DFT results

GGA-PBE predicts that LuSI (space group Pmmn) has a volume of 37 Å³ per atom. GGA-PBE gives tetragonal GdCoSi₃ (space group I4mm) a volume of 16 Å³ per atom. Measurements on RbFeF4 (Pbcm) find a volume of 15.10 Å³/atom (diffraction). r²SCAN+U gives tetragonal RbFeF₄ (space group P4/mbm) a volume of 15 Å³ per atom. r2SCAN meta-GGA predicts that LaCrOS (space group P4/nmm) has a volume of 18 Å³ per atom. r2SCAN meta-GGA gives Ca5MgSn3 (space group Imm2) a volume of 34 Å³ per atom. r²SCAN+rVV10 gives LiFeI4 (space group I-4) a volume of 37 Å³ per atom. r2SCAN meta-GGA predicts that orthorhombic NaB₃CN₂ (space group Cmcm) has a volume of 11 Å³ per atom. r2SCAN meta-GGA predicts that triclinic LuWO₄Cl (space group P1̄) has a volume of 17 Å³ per atom. r2SCAN meta-GGA predicts that orthorhombic La₅PbBi₂ (space group Ama2) has a volume of 35 Å³ per atom. r²SCAN0 predicts that tetragonal KLiF₂ (space group P4/nmm) has a volume of 13 Å³ per atom. r2SCAN meta-GGA gives Os2MnSi (space group Fm-3m) a volume of 13 Å³ per atom. r2SCAN meta-GGA predicts that tetragonal CsCuH₄ (space group I4/mcm) has a volume of 18 Å³ per atom. HSE06 hybrid DFT gives rhombohedral Li₆BeON₂ (space group R3̄m) a volume of 9 Å³ per atom. Experiment gives LiMnO2 (Pmmn) a volume of 9.24 Å³/atom (diffraction). r²SCAN+U+rVV10 gives tetragonal LiMnO₂ (space group I4₁/amd) a volume of 9 Å³ per atom. r²SCAN+rVV10 predicts that cubic LaPdBi (space group F4̄3m) has a volume of 27 Å³ per atom. GGA-PBEsol gives orthorhombic BaIn₂ (space group Imma) a volume of 31 Å³ per atom. optB86b-vdW predicts that monoclinic OsSeI (space group P2₁/c) has a volume of 23 Å³ per atom. r2SCAN meta-GGA gives LiMnF3 (space group Pm-3m) a volume of 9 Å³ per atom. r²SCAN+rVV10 predicts that tetragonal Cs₄BiSbCl₁₂ (space group P4/mmm) has a volume of 31 Å³ per atom. r²SCANh gives CaRhO3 (space group Cmcm) a volume of 11 Å³ per atom. HSE06 hybrid DFT predicts that monoclinic PbMg₂F₆ (space group C2/m) has a volume of 15 Å³ per atom. GGA-PBE predicts that rhombohedral Ba₅I₂O₁₂ (space group R3̄m) (NM calculation) has a volume of 17 Å³ per atom. r2SCAN meta-GGA gives monoclinic Fe₄Co₅Ga (space group C2/m) a volume of 11 Å³ per atom. r²SCAN+rVV10 gives triclinic C₃PO₂ (space group P1) a volume of 12 Å³ per atom. r2SCAN meta-GGA predicts that UTa2C2 (space group P-3m1) has a volume of 14 Å³ per atom. GGA-PBE gives Mg2Co (space group I4/mcm) a volume of 17 Å³ per atom. In experiments on PbS (Fm-3m), the volume is 25.91 Å³/atom (150 K, diffraction). r2SCAN meta-GGA predicts that monoclinic PbS (space group P2₁/m) has a volume of 57 Å³ per atom. r²SCAN+rVV10 predicts that monoclinic NiBi₂ (space group C2/m) has a volume of 24 Å³ per atom. Measurements on La3In (Pm-3m) find a volume of 32.88 Å³/atom (diffraction). r2SCAN meta-GGA gives L12 La₃In (NM calculation) a volume of 33 Å³ per atom. GGA-PBE gives tetragonal TlHg₂InTe₄ (space group I4̄2m) a volume of 41 Å³ per atom. r2SCAN meta-GGA gives monoclinic Mg₃AlN₃ (space group P2/m) a volume of 12 Å³ per atom. GGA-PBE predicts that Nd4O4BrCl3 (space group P4mm) has a volume of 20 Å³ per atom.